formula  symmetry  system  theory  remark  result  expt.
InAlN2  Cm  (010) surface, 5.0 Å film  r²SCAN  -  nearest-neighbor distance averaged over all atoms 1.903 Å; film thickness t from the outermost nuclear positions 3.566 Å; minimum distance between any two atoms 1.800 Å  -
aluminium nitride(10-10) surface  -  10.8 Å film  GGA-PBEsol  -  nearest-neighbor distance averaged over all atoms 1.840 Å; film thickness t from the outermost nuclear positions 8.900 Å; minimum distance between any two atoms 1.768 Å  -
ditantalum pentoxide(010) surface  Cmmm  6.6 Å film  WC  -  ionisation energy 5.7 eV  -
copper monoxide(101) surface  P4$_{2}$/mmc  5.0 Å film  BLYP  -  density of states N(E) averaged over approximately E$_{F}$ ± 0.2 eV 0.774 states/eV per atom  -
zirconium sulfocarbide MAX phase  -  -  LDA  -  density of states N(E) averaged over approximately E$_{F}$ ± 0.4 eV 0.216 states/eV per atom  -
Sn$_{2}$Rb$_{2}$O$_{3}$  R-3m  -  LDA  -  formation energy per atom -1.7 eV atom⁻¹  -
Ca2Pd3Ge  R-3m  -  r²SCAN  -  lattice parameter a 5.621 Å; c-axis lattice parameter 12.33 Å  a = 5.619, c = 12.167 Å (single crystal, single-crystal X-ray diffraction)
HgY(110) surface  Pm-3m  15.6 Å film  r²SCAN  -  vacuum work function 3.6 eV  -
W2S3Se  Pmc21  -  HSEsol  -  computed E$_{g}$ (direct) 1.857 eV  -
Ag3Pd  Pm-3m  -  PET-MAD-S 1.6 (machine-learned potential)  -  Debye temperature from elastic constants 222.8 K  -
Li2CdSiGe2  R3m  neutral Ge-on-Si antisite, 24-atom cell, from the pure elements  LDA  doubtful: it includes the strain energy of another functional's geometry  ΔE$_{f}$ -0.3 eV  -
Hf$_{4}$S$_{4}$TeSe$_{3}$  -  two-dimensional crystal  HSE06  -  EA 4.9 eV  -